DFT results

| Formula | Space group | Case | Functional | Remark | Result | lab value |
|---|---|---|---|---|---|---|
| ordered Ga₀.₅Al₀.₅As₀.₅Sb₀.₅ (100) surface | #25 | 6.3 Å film | HISS | - | calculated minimum direct band gap 1.236 eV | - |
| MgAg₂SiS₄ (100) surface | #121 | 8.2 Å film | DFT-LDA | - | calculated minimum direct band gap 0.680 eV | - |
| KGaSe₂ | #15 | - | HSE | - | calculated minimum direct band gap 3.383 eV | - |
| ordered AlP₀.₈Sb₀.₂ (100) surface | #82 | 13.3 Å film | HISS+SOC | - | calculated minimum direct band gap 1.894 eV | - |
| CaTlTeI | R3m | sheet, 1 layer | HSE | - | calculated minimum direct band gap 3.136 eV | - |
| NiAlNO (100) surface | #129 | 3.5 Å film | HSE | - | calculated minimum direct band gap 1.227 eV | - |
| AlSiO₃ | - | (101̄0)-oriented film, about 8 Å thick (on the ordered crystal's own axes), with S for the outermost O | N12-SX | - | calculated minimum direct band gap 4.535 eV | - |
| AgZn₂BO₄ | #121 | - | HSE | - | calculated minimum direct band gap 3.092 eV | - |
| WSTe | #44 | freestanding sheet, 1 layer | HSE06+D3(BJ) | - | calculated minimum direct band gap 1.692 eV; mh* (harmonic average over directions) 0.393 m₀ | - |
| In3GaPAs3 | Cm | (010) surface, 8.4 Å film | HSEsol | - | calculated minimum direct band gap 1.654 eV | - |
| ordered Mg₀.₂Zn₀.₈S₀.₆Te₀.₄ (112̄0) surface | #160 | 4.0 Å film | DFT-LDA | - | calculated minimum direct band gap 3.144 eV | - |
| In4NP2As | Cm | (010) surface, 6.0 Å film | r2SCAN+rVV10 | - | calculated minimum direct band gap 1.032 eV | - |
| NaGaAs | #12 | - | GGA-PBEsol | doubtful: the gap is so narrow that the bands may be crossed or inverted | calculated minimum direct band gap 0.342 eV | - |
| CsLiSnCl₆ | #149 | - | sX-LDA | - | calculated minimum direct band gap 4.152 eV | - |
| ScAsTe (010) surface | #62 | 7.8 Å film | HISS | - | calculated minimum direct band gap 0.999 eV | - |
| Fr5Br4I | Immm | (100) surface, 5.2 Å film | HSE | - | calculated minimum direct band gap 4.377 eV | - |
| SnZrBr6 | C2/m | - | HSE06+D3 | - | calculated minimum direct band gap 2.696 eV | - |
| TlCdSbCl₆ (112̄0) surface | #149 | 3.4 Å film | HSEsol | - | calculated minimum direct band gap 3.161 eV | - |
| aluminium niobate (001) surface | #13 | 9.7 Å film | HSE | - | calculated minimum direct band gap 4.328 eV | - |
| LiGeBiTe₃ (112̄0) surface | #156 | 6.4 Å film | HSE | - | calculated minimum direct band gap 1.141 eV | - |
| Cs₅CuSb₂ (101̄0) surface | #166 | 9.2 Å film | HSE | doubtful: the gap is so narrow that the bands may be crossed or inverted | calculated minimum direct band gap 0.162 eV | - |
| lanthanum orthoantimonate (001) surface | #88 | 11.6 Å film | GGA-PBEsol | - | calculated minimum direct band gap 2.690 eV | - |
| PbHfO3 | P21/m | - | TASK | - | calculated minimum direct band gap 4.275 eV | PbHfO3 (perovskite, Pbam): band gap = 3.4 eV (optical measurement) |
| potassium azide | #166 | - | HSE | - | calculated minimum direct band gap 5.657 eV | - |